DFT results

wurtzite zinc sulfide(10-10) slab, 9.8 Å thick by HSE06@PBE => theoretical smallest direct gap 3.464 eV [experiment: bulk ZnS (P63mc): band gap 3.87 eV]